Calculated properties

According to r²SCAN, Nd3Si2O8Cl (#62) (remark: 4f levels left out) has a band gap pressure coefficient of 15.8 meV/GPa, a calculated V(dE_g/dV) of -1.86 eV, a calculated direct band gap deformation potential ∂Eg,dir/∂ln V of -1.27 eV and a modulus of hydrostatic compression of 117 GPa.
According to r2SCAN+U, LiFeO2 (Pna21) has a band gap pressure coefficient of 1.9 meV/GPa, a calculated V(dE_g/dV) of -0.17 eV, a calculated direct band gap deformation potential ∂Eg,dir/∂ln V of 0.08 eV, a d ln μ/d ln V of the magnetic moment μ of 0.07 and a modulus of hydrostatic compression of 87.3 GPa. As measured, LiFeO2 (disordered rock salt, Fm-3m) has a bulk modulus of 152.8 GPa (300 K, synchrotron powder XRD).
According to r2SCAN+rVV10, nitronium nitrate (N2O5) (#194) has a band gap pressure coefficient of 97.8 meV/GPa, a calculated V(dE_g/dV) of -2.49 eV, a calculated direct band gap deformation potential ∂Eg,dir/∂ln V of -2.76 eV and a modulus of hydrostatic compression of 25.4 GPa.
According to r²SCAN, Ba2LaBiO6 (I4/m) has a band gap pressure coefficient of 34.4 meV/GPa, a calculated V(dE_g/dV) of -3.89 eV, a calculated direct band gap deformation potential ∂Eg,dir/∂ln V of -6.84 eV and a modulus of hydrostatic compression of 113 GPa.
At the r²SCAN level, Au5Rb7O2 (#71) shows a band gap pressure coefficient of -10.9 meV/GPa, a calculated V(dE_g/dV) of 0.20 eV, a calculated direct band gap deformation potential ∂Eg,dir/∂ln V of 0.09 eV and a modulus of hydrostatic compression of 18.1 GPa.
At the r²SCAN level, KCrOsO6 (P312) shows a band gap pressure coefficient of -11.3 meV/GPa, a calculated V(dE_g/dV) of 0.46 eV, a calculated direct band gap deformation potential ∂Eg,dir/∂ln V of 0.35 eV, a d ln μ/d ln V of the magnetic moment μ of 0.22 and a modulus of hydrostatic compression of 40.5 GPa.
According to r2SCAN+rVV10, RbHC4O4Cl6 (#15) has a band gap pressure coefficient of -45.1 meV/GPa, a calculated V(dE_g/dV) of 0.64 eV, a calculated direct band gap deformation potential ∂Eg,dir/∂ln V of 0.57 eV and a modulus of hydrostatic compression of 14.1 GPa.
According to r2SCAN+rVV10, C12H12F12 (P-1) has a band gap pressure coefficient of -35.1 meV/GPa, a calculated V(dE_g/dV) of 0.45 eV, a calculated direct band gap deformation potential ∂Eg,dir/∂ln V of 0.06 eV and a modulus of hydrostatic compression of 12.7 GPa.
According to r²SCAN, SrSbO2F (#11) has a band gap pressure coefficient of -161 meV/GPa, a calculated V(dE_g/dV) of 4.87 eV, a calculated direct band gap deformation potential ∂Eg,dir/∂ln V of -0.17 eV and a modulus of hydrostatic compression of 30.3 GPa.
At the r²SCAN level, Zn3Ba2F10 (#12) shows a band gap pressure coefficient of 49.6 meV/GPa, a calculated V(dE_g/dV) of -3.74 eV, a calculated direct band gap deformation potential ∂Eg,dir/∂ln V of -3.77 eV and a modulus of hydrostatic compression of 75.5 GPa.
At the r2SCAN+rVV10 level, CaSn2Te3 (Immm) shows a band gap pressure coefficient of -53.5 meV/GPa, a calculated V(dE_g/dV) of 2.40 eV, a calculated direct band gap deformation potential ∂Eg,dir/∂ln V of 2.50 eV and a modulus of hydrostatic compression of 44.9 GPa.
At the r2SCAN+rVV10 level, C9H9ClN2O2 (#2) shows a band gap pressure coefficient of -91.1 meV/GPa, a calculated V(dE_g/dV) of 1.28 eV, a calculated direct band gap deformation potential ∂Eg,dir/∂ln V of 1.03 eV and a modulus of hydrostatic compression of 14.0 GPa.
At the r²SCAN level, TaLaNaKO5 (#129) shows a band gap pressure coefficient of 4.0 meV/GPa, a calculated V(dE_g/dV) of -0.31 eV, a calculated direct band gap deformation potential ∂Eg,dir/∂ln V of -1.02 eV and a modulus of hydrostatic compression of 78.1 GPa.
At the r²SCAN level, norsethite BaMgC2O6 (#167) shows a band gap pressure coefficient of -25.0 meV/GPa, a calculated V(dE_g/dV) of 1.71 eV, a calculated direct band gap deformation potential ∂Eg,dir/∂ln V of 1.71 eV and a modulus of hydrostatic compression of 68.4 GPa. Measurements on it find a bulk modulus of 66.2 GPa (single crystal, single-crystal X-ray diffraction in a diamond-anvil cell).
At the r²SCAN level, laurionite-type SrOHI shows a band gap pressure coefficient of 189 meV/GPa, a calculated V(dE_g/dV) of -4.83 eV, a calculated direct band gap deformation potential ∂Eg,dir/∂ln V of -4.83 eV and a modulus of hydrostatic compression of 25.5 GPa.
According to r²SCAN, alpha-ZrBaF6 has a band gap pressure coefficient of -20.4 meV/GPa, a calculated V(dE_g/dV) of 1.06 eV, a calculated direct band gap deformation potential ∂Eg,dir/∂ln V of 0.26 eV and a modulus of hydrostatic compression of 51.8 GPa.